* SrO2 [Cmcm], (001) in-plane biaxial strain of +2%, no out-of-plane cell relaxation: HSE06 theoretical E_g^dir 4.656 eV
* Zr2SnS3Se3 [P3m1]: DD-RSH-CAM+SOC theoretical E_g^dir 1.551 eV
* brookite (TiO2), uniaxial strain ε = +1.6% along [001]: M05-2X theoretical E_g^dir 7.367 eV [lab value: unstrained TiO2 (brookite, Pbca): band gap = 3.2 eV (direct)]
* B2NP [P-4m2], (001) in-plane biaxial strain of +2%, no out-of-plane cell relaxation: B3LYP theoretical E_g^dir 2.214 eV
* CuBiZrS4 [Imma]: DSH theoretical E_g^dir 1.157 eV
* YAgOTe [R-3m]: HSE06 theoretical E_g^dir 0.953 eV
* Na2MgSnSe4 [I-4]: HSE06 theoretical E_g^dir 2.709 eV
* MgZn3Te4 [P3m1]: GW (G0W0 from PBE) theoretical E_g^dir 2.259 eV [lab value: MgZn3Te4 (alloy, F-43m): band gap = 2.4 eV (UV-vis-NIR transmittance)]
* Si4S7O [P1], at the lattice parameters of Ge4S7O: MS1 theoretical E_g^dir 3.552 eV
* In3AlP2As2 [P3m1]: HSE06 theoretical E_g^dir 1.140 eV
* HgZn7S6Se2 [P3m1]: HSE06 theoretical E_g^dir 2.040 eV, harmonic mean of the directional hole effective masses 0.551 m_0
* Ga4Te3Se3 [P1], under 4 GPa: HISS theoretical E_g^dir 2.283 eV
* TlSnGaF6 [P3]: ωB97X theoretical E_g^dir 10.02 eV
* Rb3TeF [Pm-3m]: HSE06 theoretical E_g^dir 2.972 eV
* ScAlN2 [P-4m2]: GW (G0W0 from PBE) theoretical E_g^dir 4.183 eV
* NaHTe [P21/m]: HSE06 theoretical E_g^dir 3.012 eV
* AlSiCN [P3m1]: HSE06 theoretical E_g^dir 5.389 eV
* LaScO2S [P4mm]: PBEsol theoretical E_g^dir 3.316 eV
* Li2NaTaS4 [P-42m], (001) in-plane biaxial strain of +4.5%, no out-of-plane cell relaxation: PBEsol theoretical E_g^dir 3.342 eV
* CaZrO3 [R-3]: HSE06 theoretical E_g^dir 6.603 eV, Hill shear modulus 64.02 GPa, VRH Young's modulus 166.2 GPa, second-order elastic constant C11 268.7 GPa, second-order elastic constant C12 129.7 GPa, second-order elastic constant C13 75.14 GPa [lab value: CaZrO3 (Pnma): Young's modulus = 180 GPa (ceramic)]
* GaAl3N2P2 [Pm], uniaxial strain ε = +3% along [001]: HSE06 theoretical E_g^dir 1.469 eV
* HgTl2PbBr4 [C2/m], -2.25% biaxial strain in the (010) plane, other dimensions held: HSE06 theoretical E_g^dir 2.774 eV
* Cd7Se5Te2 [R3m]: PBEsol+D3(BJ) (remark: doubtful: the gap is so narrow that the bands may be crossed or inverted) theoretical E_g^dir 0.086 eV
* Al3PSb2 [I-4m2], under 6 GPa: HSE06 theoretical E_g^dir 1.468 eV
* CdZnSe2 [Pmn21]: SCAN+rVV10 theoretical E_g^dir 1.183 eV [lab value: CdZnSe2 (alloy, F-43m): band gap = 2.1 eV (experimental value quoted from Adachi's 2009 compilation)]
* Cs2AgYCl6 [Fm-3m]: HSE06 theoretical E_g^dir 5.809 eV
* SnGeSSe [R3m]: HSE06 theoretical E_g^dir 0.579 eV
* Ge3SnO6 [R-3]: DD-RSH-CAM theoretical E_g^dir 3.538 eV
* 3R-WS2 [R3m], uniaxial strain ε = -1.2% along [1-100]: r2SCAN+D3(BJ) theoretical E_g^dir 2.031 eV [lab value: unstrained WS2 (3R, R3m): smallest direct gap = 2.06 eV (77 K, A exciton transition energy, exciton binding not added)]
* Zn3SSe2 [P31m]: HSE06 theoretical E_g^dir 2.564 eV
* ScNaS2 [R-3m], at the lattice parameters of ScCuS2: optB86b-vdW theoretical E_g^dir 2.256 eV
* HfTi2Pt4Sb4 [I-42m]: LDA theoretical E_g^dir 1.058 eV